Computed values

rev-vdW-DF2 gives ZrRhCuSn intermetallic in F-43m, no. 216 a density of states within about 0.2 eV of the Fermi energy of 0.325 states/eV per atom and a mean Fermi speed of 2.603 10⁵ m/s. HSE12s gives LaCo2Sb2 (lanthanum cobalt antimonide) in Fmmm, no. 69 (remark: doubtful: it relaxed to a cell whose proportions differ from the given one's by over 8%) a density of states within about 0.4 eV of the Fermi energy of 0.319 states/eV per atom, a spin polarization near the Fermi level of 4.71 % and a largest local magnetic moment (spin contribution) of 2.030 Bohr magnetons. r²SCAN gives MgIn2SeSTe2 in P1, no. 1 a wavenumber of the lowest-lying optical phonon at the Brillouin zone centre (negative if imaginary) of 55.80 cm-1, a ⟨ε∞⟩ of 6.412 and a long-wavelength refractive index n∞ averaged over polarisation directions of 2.532. GGA-PBEsol predicts that Mg2LiAlSe4 (magnesium lithium aluminum selenide) in Cm, no. 8 has a total (electronic + ionic) dielectric constant of 8. PET-OMAD-S (machine-learned potential) gives K2CdSiSe4 in I-42m, no. 121 an elastic constant C44 of 7.83 GPa, a VRH Poisson's ratio of 0.283, a vL (polycrystal) of 3.063 km s⁻¹, a polycrystalline shear wave velocity of 1.684 km s⁻¹ and a θD^el of 187.8 K. PET-MAD-S 1.6 (machine-learned potential) predicts that stannite-type Cu2CdSnSe4 (under uniaxial strain of +4.5% in the [001] direction) has an elastic strain energy of 5.514 meV atom⁻¹ and a uniaxial stress (tension positive) of 1.675 GPa. GFN1-xTB (tight binding) predicts that GeBi2Te4 in R-3m, no. 166 (under uniaxial strain of +0.75% in the [1-100] direction) has an elastic strain energy of 0.206 meV atom⁻¹ and a uniaxial stress (tension positive) of 0.337 GPa. vdW-DF2 predicts that Zr2MoPd in P4/mmm has a density of states within about 0.2 eV of the Fermi energy of 0.669 states/eV per atom and a mean Fermi speed of 3.644 10⁵ m/s. AM05 gives α′-Ag3In in Pm-3m, no. 221 (under uniaxial strain of -0.5% in the [111] direction) (remark: doubtful: the k-mesh, or the interpolation on it, may be too coarse) an elastic strain energy of 0.055 meV atom⁻¹ and a uniaxial stress (tension positive) of -0.297 GPa. MS-PBEl gives YScIn2N4 (yttrium scandium indium nitride) in R3m, no. 160 a computed minimum direct band gap of 1.615 eV. GGA-PBEsol gives ordered Cd0.25Zn0.75Se in R3m, no. 160 ((11-20) biaxial strain, ε = -2.4%) a computed minimum direct band gap of 0.798 eV. When Cd0.25Zn0.75Se (alloy, F-43m) is measured, the band gap is 2.46 eV (film, 15 K, photoluminescence). RPA@r²SCAN gives CaO2 (calcium oxide) in C2/c, no. 15 a structural energy difference relative to the Immm form of -15.21 meV atom⁻¹. PET-OMat-S+D3(BJ) (machine-learned potential) gives ordered Ga0.625Al0.375Te0.125Se0.875 in P3m1, no. 156 ((0001) biaxial strain, ε = -2.25%) a volume per atom of 24 A^3/atom. r²SCAN gives Ta2WN3 (tantalum tungsten nitride) in Cm, no. 8 an electron-phonon resistivity at 300 K of 38 uOhm cm. SCAN gives GeBi2SeTe3 in R3m, no. 160 (remark: doubtful: it includes the strain energy of another functional's geometry) a ΔEf of -0.1 eV/atom. MACE-MPA-0 (machine-learned potential) gives MgAg4Sn intermetallic in F-43m, no. 216 (remark: without LO-TO splitting) a highest-frequency Γ mode without LO–TO splitting of 216 cm-1.